Computed values

crystal & symmetry & case & method & computed band gap [eV] & measured \\
\hline
B2BaO6Zr & R-3 & -3% biaxial (0001) strain at constant perpendicular cell length & DFT (PBE) & 4.89 & - \\
CaH2O2 & - & 2D form, +3% in-plane biaxial strain & HSE06@PBE & 5.33 & - \\
RuCoNi2Si8 (ruthenium cobalt nickel silicide) & P4mm & +1% biaxial (001) strain at constant perpendicular cell length & DFT (PBE) & 0.00 & - \\
GeO4Pb3 & Cm & in the Sn3GeO4 lattice & DFT-LDA & 1.36 & - \\
Ba2TiSnO6 (barium titanium tin oxide) & I4/mmm & in the Sr2TiSnO6 lattice & r2SCANh & 4.80 & - \\
CrMoS2Se2 & P3m1 & (0001) plane strained biaxially by -2.4% & SCAN & 0.47 & - \\
BiGePd6 & R-3m & (0001) plane strained biaxially by +3% & LDA (VWN) & 0.00 & - \\
TiReS2Se2 & Pm & - & PBE+D3(BJ) & 0.00 & - \\
BrCsI2Pb & Pmmm & starting symmetry: Pmmm & HSE06@PBE & 2.81 & - \\
Mo2SeTe3 & P3m1 & +2% uniaxial strain along [11-20] & PBE+D3(BJ) & 0.42 & - \\
tetragonal lead titanium oxide & P4mm & - & PBE0 & 3.62 & - \\
C3Ge3Si5Ta & Pm & - & DFT (PBEsol) & 0.00 & - \\
Si3C2Ge & P3m1 & at 0.5 GPa & rev-vdW-DF2 & 0.00 & - \\
Zr2VWSe8 (zirconium vanadium tungsten selenide) & - & 2D form, in the Zr2VWS8 lattice & DFT (r2SCAN) & 0.00 & - \\
2H-tin(IV) sulfide & P-3m1 & strained +1.5% in shear between [11-20] and [1-100] & GW (G0W0 from PBE) & 2.00 & unstrained SnS2 (CdI2 type, P-3m1): band gap = 2.21 eV (indirect, optical absorption) \\
CuBiO2 (copper bismuth oxide) & P3m1 & at 4 GPa & DFT (PBE) & 0.97 & - \\
Li7NbO6 (lithium niobium oxide) & R3 & (10-10) plane strained biaxially by +1% & DFT (PBEsol) & 3.80 & - \\
ordered Hf0.5Zr0.5O2 & Cmmm & uniaxial [100] strain of +3% & GW (G0W0 from LDA) & 5.32 & - \\
SrCo2As2 (strontium cobalt arsenide) & I4/mmm & strained +2.25% in shear between [001] and [110] & DFT (r2SCAN) & 0.00 & - \\
BaO6RuSrTi & F-43m & - & HSEsol & 0.00 & - \\
Hf-Au compound HfAu & Pm-3m & - & DFT-LDA & 0.00 & - \\
InGaN2 & P3m1 & - & PBE0 & 1.83 & In0.5Ga0.5N (alloy, wurtzite, P63mc): band gap = 1.75 eV (film, 295 K, optical absorption) \\
WMo2Si6 (tungsten molybdenum silicide) & C222 & uniaxial [010] strain of -3% & hybrid DFT (HSE06) & 0.47 & - \\
kalsilite (AlKO4Si) & P63 & (11-20) plane strained biaxially by -2% & HSE06@PBE & 6.34 & - \\